Calculated properties

We ran DFT-LDA on In4SSe3 (space group R3m, No. 160) (+1% biaxial strain parallel to (0001)) and found that its E_strained − E_unstrained is 1.431 meV/atom and its average in-plane normal stress (+ tensile, − compressive) is 0.822 GPa. When Co4FeGe3 (space group P4/mmm, No. 123) is calculated with DFT (PBEsol), the unit-cell parameter a is 2.889 Å, the c-axis length is 11.21 Å, the density ρ is 9.046 g/cm3 and the avg. NN distance r_NN is 2.467 Å. When AsTa (space group I41md, No. 109) is calculated with MACE-MPA-0 (machine-learned potential), the cell volume per atom is 17.5 A^3/atom. We ran AM05 on HfN2Zn (space group I41/amd, No. 141) and found that its lowest zone-center optical phonon frequency (negative if imaginary) is -88.75 cm^-1. When TaSnSe2 (space group P-6m2) is calculated with DFT (PBEsol) (remark: without LO-TO splitting), the highest optical phonon frequency at Γ is 282 cm^-1. When As2GaIn3N2 (space group Amm2, No. 38) is calculated with DFT-LDA, the enthalpy of formation is -0.04 eV per atom. We ran hybrid DFT (HSE06) on AsFeS4 (space group C2/m, No. 12) (remark: not the ground state) and found that its max. atomic spin moment m_s is 1.246 Bohr magnetons. When CuI2Rb3 (space group Immm, No. 71) is calculated with DFT (PBEsol), the lowest zone-center optical phonon frequency (negative if imaginary) is 34.05 cm^-1. When AgCdY2 (space group P4/mmm, No. 123) (-1.2% biaxial strain parallel to (001)) is calculated with mBEEF, the cell volume per atom is 24.9 A^3/atom. We ran DFT-LDA on Al2CoFe (space group Fm-3m, No. 225) (under an applied pressure of 5 GPa) and found that its electronic DOS in a window of about ±0.2 eV centered on the Fermi energy is 0.872 states/eV per atom and its ⟨v_F⟩ is 3.007 10⁵ m/s. We ran DFT (PBEsol) on Mg2SSeTeZn (space group C2, No. 5) and found that its cell volume per atom is 25.6 A^3/atom. We ran PET-OMAD-S (machine-learned potential) on As2In5Sb3 (space group R3m, No. 160) and found that its lowest zone-center optical phonon frequency (negative if imaginary) is 26.39 cm^-1, its κ_l,avg (300 K) is 7.986 W/mK, its κ_L perpendicular to c at 300 K is 8.465 W/mK, its κ_L,c(300 K) is 7.029 W/mK and its isotopically pure lattice thermal conductivity κ_pure at 300 K, averaged over x, y and z is 8.011 W/mK. We ran DFT (PBEsol) on Cu3Sn (space group P63/mmc, No. 194) (remark: without LO-TO splitting) and found that its highest optical phonon frequency at Γ is 229 cm^-1. When LaScO3 (space group P63/mmc) is calculated with DFT (r2SCAN), the cell volume per atom is 15.1 A^3/atom. Experiment gives LaScO3 (Pnma) a volume of 13.31 Å³/atom (diffraction). We ran DFT-LDA on CaN2Ti (space group Pmmn, No. 59) and found that its cell volume per atom is 12.7 A^3/atom. Measurements on it find a volume of 13.41 Å³/atom (293 K, diffraction). We ran DFT (PBEsol) on TiVB4 (space group Immm) and found that its isotropic aggregate V_P is 11.38 km/s, its aggregate shear-wave velocity V_S is 7.355 km/s and its elastic-constant Debye temperature T_D is 1201 K.